First-principles data

vdW-DF3-opt2 run on zincochromite (zinc chromite) finished: G_iso = 62.6 GPa, Young's modulus of a randomly oriented polycrystal = 169 GPa, isotropic Poisson's ratio = 0.350, elastic stiffness c11 = 258 GPa, elastic stiffness c12 = 154 GPa, elastic stiffness c13 = 154 GPa
r²SCAN run on zinc-blende AlAs (space group F-43m), on the r2SCAN+D4 structure finished: electronic contribution to the dielectric constant = 8.17 [lab value: electronic permittivity = 8.16]
an optimally tuned hybrid with spin-orbit coupling run on cubic boron arsenide (space group F-43m, No. 216), on the r2SCAN structure finished: calculated E_gap = 1.87 eV [lab value: band gap = 1.82 eV (cubic (zinc blende), single crystal, 300 K, UV-visible absorption)]
revTPSS run on spinel CdCr2S4 (space group Fd-3m) finished: average volume per atom = 19.3 Å^3/atom [lab value: volume = 19.05 Å³/atom (diffraction)]
optB88-vdW run on TmAu2 (space group I4/mmm, No. 139) finished: formation energy per atom = -0.96 eV atom⁻¹
revTPSS run on monoclinic TaNi3 finished: site-resolved spin magnetic moment of Ni = 0.00 μ_B
optB86b-vdW run on Cs2AgVS4 (space group Fddd, No. 70) finished: a-axis lattice constant = 5.792 Å, lattice parameter b = 13.898 Å, unit-cell parameter c = 23.926 Å [lab value: a = 5.846, b = 13.943, c = 24.241 Å (on the paper's own axes)]
r²SCAN run on hexagonal Laves phase LaOs2 finished: average volume per atom = 19.2 Å^3/atom [lab value: LaOs2 (Fd-3m): volume = 19.29 Å³/atom (diffraction)]
QSGW run on matlockite-type bismuthyl iodide, on the r2SCAN+rVV10 structure finished: calculated E_gap = 2.94 eV [lab value: band gap = 1.74 eV (matlockite, indirect)]
r²SCAN+D3 run on cubic strontium fluoride (space group Fm-3m, No. 225) finished: G_iso = 36.0 GPa, Young's modulus of a randomly oriented polycrystal = 93.3 GPa, isotropic Poisson's ratio = 0.296, elastic stiffness c11 = 130 GPa, elastic stiffness c12 = 49.6 GPa, elastic stiffness c13 = 49.6 GPa [lab value: shear modulus = 35 GPa, Young's modulus = 89.91 GPa (single crystal), Poisson's ratio = 0.29 (cubic, 293 K, polycrystal average from single-crystal data), C11 = 123.5 GPa (fluorite, single crystal, 300 K, ultrasonic), C12 = 45 GPa (cubic, single crystal, 298 K)]
r²SCAN, with HSE06's ε∞ run on LMP (space group Pnma, No. 62) finished: static relative permittivity = 9.3
BEEF-vdW run on spinel mercury chromium sulfide finished: average volume per atom = 20.2 Å^3/atom